| compound | symmetry | case | lab value | theory | remark | top optical phonon [cm⁻¹] |
|---|---|---|---|---|---|---|
| MgSiNSb | P3m1, No. 156 | -1% uniaxial strain parallel to [0001] | - | RPBE | without LO-TO splitting | 840 |
| ScInN2 | R-3m | - | - | DFT-PBE | without LO-TO splitting | 559 |
| ordered Zr1.5Ti1.5InC | P-4m2, No. 115 | - | - | SevenNet-l3i5 (machine-learned potential) | without LO-TO splitting | 563 |
| GeSi3 | Pmc21 | +6.75% shear strain between [001] and [100] | Si0.75Ge0.25 (diamond-type random alloy, Fd-3m): highest zone-centre phonon = 502 cm⁻¹ (film, 300 K, Raman scattering) | DFT-PBEsol | without LO-TO splitting | 488 |
| α-KHF2 | I4/mcm | - | highest zone-centre phonon = 1450 cm⁻¹ (infrared absorption between 90 and 293 K) | DFT-PBE | doubtful; without LO-TO splitting | 1511 |
| orthorhombic iron disulfide | - | - | highest zone-centre phonon = 455 cm⁻¹ (Raman scattering) | DFT-r2SCAN | without LO-TO splitting | 457 |
| ordered Cs0.5Rb0.5Cl0.5I0.5 | P4mm, No. 99 | - | - | DFT-PBEsol | without LO-TO splitting | 93 |
| Ru2ScKO6 | Amm2, No. 38 | - | - | MACE-MPA-0 (machine-learned potential) | without LO-TO splitting | 682 |
| ordered Mg0.5Zn0.5Se | P63mc, No. 186 | (0001) in-plane biaxial strain of +1.2% | - | DFT-PBE | without LO-TO splitting | 309 |
| ordered Si0.25Ge0.75 | P-6m2, No. 187 | - | - | GFN1-xTB (tight binding) | without LO-TO splitting | 369 |
| B2 RuTi | - | - | - | PET-OMat-S (machine-learned potential) | without LO-TO splitting | 214 |
| LaSi2TaO8 | I-4m2, No. 119 | pressurized to 5 GPa | - | DFT-PBEsol | without LO-TO splitting | 1059 |
| ZrMg | R-3m, No. 166 | - | - | DFT-PBEsol | without LO-TO splitting | 232 |
| zinc-blende cadmium telluride | - | +1.5% [110]/[001] shear strain | unstrained CdTe (F-43m): highest zone-centre phonon = 141 cm⁻¹ (Raman scattering) | Stillinger-Weber (force field) | without LO-TO splitting | 170 |
| MgHg3S3Se | Pm | - | - | PET-MAD-S 1.6 (machine-learned potential) | without LO-TO splitting | 330 |
| silver indium tungstate | I-4, No. 82 | - | - | MACE-MPA-0 (machine-learned potential) | without LO-TO splitting | 842 |
| RuB2 | Pmmn | - | - | DFT-PBEsol | without LO-TO splitting | 832 |
| vanadium dioxide | - | sheet, at the lattice parameters of WO2 | - | DFT-PBE | without LO-TO splitting | 708 |
| NiPtSi4 | R-3m, No. 166 | - | - | PET-OMat-S (machine-learned potential) | without LO-TO splitting | 361 |
| wurtzite zinc selenide | - | - | ZnSe (zinc blende, F-43m): highest zone-centre phonon = 205 cm⁻¹ (powder, 300 K, Raman scattering) | PET-OMat-S (machine-learned potential) | without LO-TO splitting | 202 |
| MgGaCH | P4/mmm | on the lattice of MgAlCH | - | SevenNet-l3i5 (machine-learned potential) | without LO-TO splitting | 485 |
| ReMoS6 | P4/m, No. 83 | - | - | SevenNet-l3i5 (machine-learned potential) | without LO-TO splitting | 385 |
| ordered Ba0.5Ca0.5Mg2As2 | P2/m, No. 10 | - | - | DFT-PBEsol | without LO-TO splitting | 304 |
| As2RuFeO6 | R3m | - | - | PET-OMat-S (machine-learned potential) | without LO-TO splitting | 734 |
| antiperovskite La3InN | Pm-3m | -2% biaxial strain in the (001) plane | - | optB88-vdW | doubtful: the pseudopotential, basis or grid may have caused an error; without LO-TO splitting | 338 |
| Al2S3 | R-3c | +1.5% biaxial strain in the (0001) plane | - | DFT-PBE | without LO-TO splitting | 384 |
| PbSi2Ge3 | I-4m2, No. 119 | at the lattice parameters of SnSi2Ge3 | - | MACE-MPA-0 (machine-learned potential) | without LO-TO splitting | 324 |
| germanium selenide | - | sheet, at the lattice parameters of GeS | - | PET-OMAD-S (machine-learned potential) | without LO-TO splitting | 211 |
| platinum disulfide | P-3m1, No. 164 | under biaxial strain of +2% in the (0001) plane, other dimensions fixed | PtS2 (P-3m1): highest zone-centre phonon = 343 cm⁻¹ (film, Raman) | DFT (LDA) | without LO-TO splitting | 339 |
| B2 AgSc | - | - | - | DFT-r2SCAN | without LO-TO splitting | 164 |
| CaCl2 | R-3m | - | - | PBE+D3(BJ) | without LO-TO splitting | 229 |
| tin monoxide | Pmn21, No. 31 | +5.4% [001]/[100] shear strain | - | PBE+D3(BJ) | without LO-TO splitting | 463 |